[r²SCAN] Na in Fm-3m: density of states within about 0.4 eV of the Fermi energy = 0.488 states/eV per atom
[PBE] ordered Zr0.2Ti0.8N in Immm, (001) face, film thickness 15.3 Å: density of states within about 0.2 eV of the Fermi energy = 0.459 states/eV per atom
[PET-OMAD-S+D3(BJ) (machine-learned potential)] In2AlGaP2As2 in Fmm2: bulk elastic modulus = 71 GPa
[PBE+SOC] WS2 in P63/mmc, two-dimensional structure, 2L: IP = 5.27 eV; vs expt.: WS2 (R3m): ionisation energy 5.74 eV (film, 1 layer)
[PBE] ordered In0.5Ga0.5Sb in P-4m2, neutral Sb vacancy defect (next to 2 Ga and 2 In), pure-element reservoirs, 24-atom supercell: energy of formation = 1.91 eV
[PET-OMAD-S (machine-learned potential)] half-Heusler TiPtGe in F-43m, (110) surface, 8.4 Å film: surface formation energy = 2.01 J m⁻²
[PBE+D3(BJ)] ordered Hf0.6Zr0.4Se2 in P-3m1, neutral Hf vacancy defect (site 1 of 2), pure-element reservoirs, 45-atom supercell: energy of formation = 7.23 eV
[PBEsol] Si2CGe in P-4m2: density of states within about 0.2 eV of the Fermi energy = 0.131 states/eV per atom
[LDA] Li3As in Fm-3m, neutral Li vacancy defect (next to 8 Li), 64-site supercell (remark: doubtful): total magnetization of the cell = 0.002 Bohr magnetons, maximum local spin moment = 0.000 Bohr magnetons
[PBE+D3(BJ)] InGa3TeSe3 in P3m1 (remark: doubtful): elastic modulus C44 = 9.31 GPa, Hill-averaged Poisson ratio = 0.288
[PBEsol+D3(BJ)] K4ZnAs2 in R-3m, (11-20) surface, 8.5 Å film: IP = 2.31 eV
[PET-OMAD-S (machine-learned potential)] SnPbSi3Ge5 in Cm: bulk elastic modulus = 60 GPa
[PET-OMat-S (machine-learned potential)] CsKTe3 in Cmc21, (110) face, film thickness 6.9 Å: surface formation energy = 0.12 J m⁻²
[PBEsol] Ba2PdO3, (100) film, about 10 Å thick, with Pb for the outermost Ba: E_vac − E_F = 4.11 eV
[LAK] HfVO4 in Pmc21: density of states within about 0.4 eV of the Fermi energy = 0.113 states/eV per atom, DOS spin polarization near E_F = 99.80 %, maximum local spin moment = 1.062 Bohr magnetons
[r²SCAN] MoSi5C6 in Cm, P substituting for C (site 6 of 6), substitution level 1/18: density of states within about 0.4 eV of the Fermi energy = 0.133 states/eV per atom
[PET-OMAD-S (machine-learned potential)] SiGe in C2/m, neutral Si vacancy, under -1% of biaxial strain in the (11-20) plane ({110} on the underlying cubic axes), 36-atom cell, Si-rich: energy of formation = 2.11 eV
[PBEsol] TiNiSi2 in P4/mmm, neutral Ti vacancy defect, 32-site supercell: density of states within about 0.4 eV of the Fermi energy = 0.510 states/eV per atom
[r²SCAN] rutile VO2 in P42/mnm, neutral O vacancy, 24-atom cell: density of states within about 0.4 eV of the Fermi energy = 0.396 states/eV per atom, DOS spin polarization near E_F = 77.36 %, total magnetization of the cell = 9.833 Bohr magnetons, maximum local spin moment = 1.400 Bohr magnetons
[PBEsol] Fe2Co3Ni3 in P-4m2: lattice constant a = 3.505 angstrom, c-axis length = 6.876 angstrom
[RPBE] Zr2MoRh3 in R-3m, Ta substituting for Zr, -1.5% (0001) biaxial strain ({111} of the parent cubic lattice), 1 out of 8 replaced: density of states within about 0.4 eV of the Fermi energy = 0.929 states/eV per atom
[rSCAN] CaSnF6 in R-3, Sb substituting for Sn, substitution level 1/4: total magnetization of the cell = 1 Bohr magnetons, maximum local spin moment = 0.334 Bohr magnetons
[PBEsol] PtSi4 in P4/nbm, (101) face, film thickness 5.4 Å (remark: doubtful): density of states within about 0.2 eV of the Fermi energy = 0.366 states/eV per atom
[HSEsol] Al4Ga2Te3Se3, two-dimensional structure (remark: doubtful): electron affinity (EA) = 3.46 eV